Calculated properties

With r2SCAN meta-GGA, we obtain for LiFeW2O8 (C2/c) (remark: not the ground state) a largest on-site spin moment of 4.032 Bohr magnetons. Measurements on it find an ordered moment of 4.2 μB (monoclinic wolframite-type double tungstate, for Fe, 5 K, neutron powder diffraction). With optB88-vdW, we obtain for FeCoSi (P-62m) an electronic density of states near the Fermi level (within about 0.4 eV) of 0.885 states/eV per atom, a spin polarization ratio near the Fermi energy of -52.96 % and a largest on-site spin moment of 2.185 Bohr magnetons. With PET-OMat-S (machine-learned potential), we obtain for S substituting for Te (site 2 of 3) in a sheet of Ta2Te3 (1 in 18) a substitution energy E_sub of -0.9 eV. With HSE06 hybrid DFT, we obtain for tin substituting for antimony (site 1 of 2) in SiSb4Te7 (P-3m1) (1-in-12 replacement) a calculated maximum gap around the Fermi energy of 0.276 eV and a calculated energy of the lowest unoccupied state relative to the highest occupied state of 0.000 eV.